Calculated properties

Y2S3 (R-3c) / HSE06 hybrid DFT / calculated electronic band gap: 3.44 eV; vs measured: Y2S3 (monoclinic, P21/m): band gap = 2.58 eV
MgLa2TiO6 (R-3) / HSE06 hybrid DFT / calculated electronic band gap: 5.00 eV
Cu3Al5 (P-6m2, hexagonal) / HSE06 hybrid DFT / calculated electronic band gap: 0.00 eV
AgCdAlTe3 (Cm) / r2SCAN0 / calculated electronic band gap: 2.20 eV
Zr3As (Pm-3n, cubic) / GGA-PBEsol / calculated electronic band gap: 0.00 eV
Sn5GeSi3C3 (Cm) / r2SCAN meta-GGA / calculated electronic band gap: 0.00 eV
Ba2O5I (C2, monoclinic), in the unit cell of Sr2O5I / HSE06 hybrid DFT / calculated electronic band gap: 0.00 eV
B2Al4AsSb5 (P3m1, trigonal) / HSE06 hybrid DFT / calculated electronic band gap: 0.38 eV
CaTlSeI (R3m) / HISS / calculated electronic band gap: 2.91 eV
CsNaSeF6 (P312, trigonal) / DFT-LDA / calculated electronic band gap: 4.44 eV
Rb2S (Fm-3m, cubic), in the unit cell of K2S / mBEEF / calculated electronic band gap: 3.02 eV
LaYO4 (Cm) / DFT-LDA / calculated electronic band gap: 3.51 eV
t-ZrO2, under biaxial strain of +2% in the (100) plane / evGW0@PBEsol / calculated electronic band gap: 5.96 eV; vs measured: unstrained ZrO2 (tetragonal, P42/nmc): band gap = 5.8 eV
VClBr3 (Pmn21, orthorhombic), 3 GPa / sX-LDA / calculated electronic band gap: 1.61 eV
AlIn3NP3 (Cm, monoclinic), strained +1.2% in shear between [100] and [010] / DFT-LDA / calculated electronic band gap: 0.00 eV
Bi2O2S (Pnnm), +0.5% uniaxial strain along [001] / HSE06 hybrid DFT / calculated electronic band gap: 1.60 eV
MgHgZnCdTe4 (Cm), -3% biaxial strain in the (010) plane, other dimensions held / HSE06 hybrid DFT / calculated electronic band gap: 1.55 eV
GeS2 (Fdd2), +1.6% uniaxial strain along [010], other dimensions held / HSE06 hybrid DFT / calculated electronic band gap: 3.58 eV; vs measured: unstrained GeS2 (amorphous): optical gap = 3.07 eV
ScInZnSe3 (Cmcm), +2% biaxial strain in the (010) plane / HSE06 hybrid DFT / calculated electronic band gap: 1.89 eV
K3TeH (Pm-3m) / HSE06 hybrid DFT / calculated electronic band gap: 3.88 eV
SnV2O6 (C2/c, monoclinic) / HSE06 hybrid DFT / calculated electronic band gap: 1.32 eV
BaS3 (P-421m, tetragonal) / HLE17 / calculated electronic band gap: 2.17 eV; vs measured: BaS3 (P-421m): optical gap = 2.6 eV (give or take 0.1, at room temperature, from a Tauc plot of transmittance, on a polycrystalline film)
ordered Cd0.8Hg0.2Se (R3m, rhombohedral) / PBEsol0+SOC / calculated electronic band gap: 1.38 eV
BaN2 (C2/c, monoclinic), in the unit cell of RaN2 / HSEsol / calculated electronic band gap: 0.00 eV
black P / HSE06+D3(BJ) / calculated electronic band gap: 0.00 eV; vs measured: band gap = 0.3 eV (orthorhombic layered black phosphorus, electrical measurements)
AgGa2Zn5 (C2/m, monoclinic), in the unit cell of AgGa2Al5 / HSE03 / calculated electronic band gap: 0.00 eV
GeBr2 (P-3m1, trigonal) / SCAN0 / calculated electronic band gap: 3.72 eV
CaC2-type BaO2, strained +2.4% in shear between [001] and [110] / HSE06 hybrid DFT / calculated electronic band gap: 3.85 eV
Ca4P2ClBr (P2/m, monoclinic), in the unit cell of Sr4P2ClBr / HSE06 hybrid DFT / calculated electronic band gap: 2.46 eV
Ca4TeSeF4 (Cmmm), +3% biaxial strain in the (001) plane / r2SCAN meta-GGA / calculated electronic band gap: 2.52 eV
MgCdSSe (P3m1, trigonal), under biaxial strain of +3% in the (0001) plane / HSE06 hybrid DFT / calculated electronic band gap: 2.32 eV
Y3PtNi2 (P4/mmm, tetragonal) / PBEsol+SOC / calculated electronic band gap: 0.00 eV